DFT results

- B27 titanium monosilicide: DFT (LDA) ΔH_f -0.9 eV atom⁻¹; vs experiment: formation enthalpy = -39.2 kcal/mol (298 K)
- MnS (space group R-3m), N substituting for S, 1 in 14: DFT (LDA) (remark: doubtful) total magnetization of the cell 0.001 Bohr magnetons, maximum site-projected spin moment 4.260 Bohr magnetons
- tetragonal BaHf2O6Sr(100) surface (space group I-42m, #121), slab thickness = 5.8 Å: MACE-MPA-0 (machine-learned potential) specific surface energy 1.0 J/m2
- Hf5ZrN6 (space group C2/m): PET-OMAD-S (machine-learned potential) bulk modulus K 261 GPa
- Ge3Si3N8 (space group Imm2): DFT-PBE harmonic average of the effective mass of holes over crystal directions 0.770 m0
- laitakarite (Bi4Se3) (space group R-3m), neutral Se vacancy (3-fold site), 28-atom cell, Se-rich: PBEsol+D3(BJ) (remark: doubtful: it includes the strain energy of another functional's geometry) ΔE_f 2.3 eV
- FeB-type NiY(001) surface (space group Pnma, #62), slab thickness = 10.8 Å: DFT-PBEsol mean density of states in a window of roughly ±0.2 eV centred on E_F 0.634 states/eV per atom
- MgScB4 (space group Pmmm), neutral Sc-on-Mg antisite, 24-atom cell: DFT-PBE mean density of states in a window of roughly ±0.4 eV centred on E_F 0.233 states/eV per atom
- tetragonal CuNi(001) surface (space group P4/nmm, #129), slab thickness = 14.1 Å: WC (remark: doubtful: it includes the strain energy of another functional's geometry) specific surface energy 1.8 J/m2
- YScIn2N4 (space group R3m): DFT-PBEsol shear modulus (VRH average) 107.6 GPa, Young's modulus (Voigt–Reuss–Hill average) 269.9 GPa, elastic stiffness c11 348.0 GPa, elastic stiffness c12 111.9 GPa
- trigonal N3Ti2Zr(10-10) surface (space group P-3m1, #164), slab thickness = 10.6 Å: BLYP mean density of states in a window of roughly ±0.2 eV centred on E_F 0.497 states/eV per atom
- zincblende cadmium monosulfide(110) surface (space group F-43m, #216), slab thickness = 10.5 Å: rSCAN electron affinity χ 4.4 eV; vs experiment: CdS (P63mc): electron affinity = 4.8 eV (single crystal, photoemission)